* HfSn$_{2}$PtSe$_{8}$ in C2/m: DFT (r2SCAN) theoretical density 6.603 g/cm^3, average nearest-neighbor distance 2.596 Å, lattice parameter a 13.13 Å, b lattice parameter 7.730 Å, c-axis lattice parameter 7.451 Å, β (conventional cell) 124.2 degrees
* PbTi$_{2}$SnS$_{6}$ in P4/mmm: DFT-PBE theoretical density 4.729 g/cm^3, average nearest-neighbor distance 2.573 Å, lattice parameter a 4.760 Å, c-axis lattice parameter 9.517 Å, mean distance d$_{avg}$ of the 2 nearest atoms from the S site 2.380 Å
* WC-type TaC in P$\bar{6}$m2: DFT-PBEsol theoretical density 14.13 g/cm^3, average nearest-neighbor distance 2.258 Å, lattice parameter a 3.025 Å, c-axis lattice parameter 2.862 Å, mean distance d$_{avg}$ of the 6 nearest atoms from the C site 2.258 Å; vs measured: TaC (cubic, Fm-3m): density = 14.5 g/cm³ (293 K)
* Ga5AlAs6 in P3m1: DFT-PBE theoretical density 4.813 g/cm^3, average nearest-neighbor distance 2.485 Å, lattice parameter a 4.051 Å, c-axis lattice parameter 20.03 Å, mean distance d$_{avg}$ of the 4 nearest atoms from the As site 2.488 Å
* PbHg$_{2}$Zn$_{2}$O$_{5}$ in C2/m: DFT-PBE theoretical density 9.781 g/cm^3, average nearest-neighbor distance 2.152 Å, lattice parameter a 10.31 Å, b lattice parameter 5.013 Å, c-axis lattice parameter 7.407 Å, mean distance d$_{avg}$ of the 6 nearest atoms from the Pb site 2.548 Å
* Al4C3 in R-3m: PBE+D3(BJ) theoretical density 3.309 g/cm^3, average nearest-neighbor distance 2.011 Å, lattice parameter a 3.235 Å, c-axis lattice parameter 23.91 Å, mean first-shell distance ⟨R⟩ for the Al site 2.171 Å; vs measured: density = 2.95 g/cm³ (D71), a = 3.33, c = 24.89 Å (X-ray diffraction)
* Cd$_{2}$BiBr in P3m1: DFT-PBEsol theoretical density 6.074 g/cm^3, average nearest-neighbor distance 2.847 Å, lattice parameter a 4.865 Å, c-axis lattice parameter 6.850 Å, mean distance d$_{avg}$ of the 4 nearest atoms from the Bi site 2.810 Å
* B3PAsSb in P3m1: DFT-PBEsol theoretical density 5.023 g/cm^3, average nearest-neighbor distance 2.043 Å, lattice parameter a 3.431 Å, c-axis lattice parameter 8.436 Å, mean distance d$_{avg}$ of the 4 nearest atoms from the B site 2.106 Å
* CO$_{2}$ in R32: DFT-PBE theoretical density 2.592 g/cm^3, average nearest-neighbor distance 1.397 Å, lattice parameter a 6.646 Å, c-axis lattice parameter 6.635 Å, mean distance d$_{avg}$ of the 4 nearest atoms from the C site 1.400 Å; vs measured: CO2 (dry ice, Pa-3): density = 1560 kg/m³
* LaOI in P4/nmm: DFT-PBEsol theoretical density 6.007 g/cm^3, average nearest-neighbor distance 2.732 Å, lattice parameter a 4.116 Å, c-axis lattice parameter 9.196 Å, mean distance d$_{avg}$ of the 13 nearest atoms from the I site 3.780 Å; vs measured: a = 4.144, c = 9.126 Å
* TaAs in P-6m2: DFT-PBEsol theoretical density 12.45 g/cm^3, average nearest-neighbor distance 2.606 Å, lattice parameter a 3.374 Å, c-axis lattice parameter 3.460 Å, mean distance d$_{avg}$ of the 6 nearest atoms from the As site 2.606 Å
* GdPtHgAg in F-43m: DFT-PBE theoretical density 12.95 g/cm^3, average nearest-neighbor distance 3.019 Å, lattice parameter a 6.973 Å, mean distance d$_{avg}$ of the 8 nearest atoms from the Ag site 3.019 Å